Calculated properties

crystal, space group, method, result, lab value
TiAg, P4/nmm, PBE, atomic volume 17.2 Å^3/atom, TiAg (P4/mmm): volume 17.17 Å³/atom (diffraction)
In₂Bi₂Te₃, R3̄m, LDA, heat of formation -0.22 eV atom⁻¹, -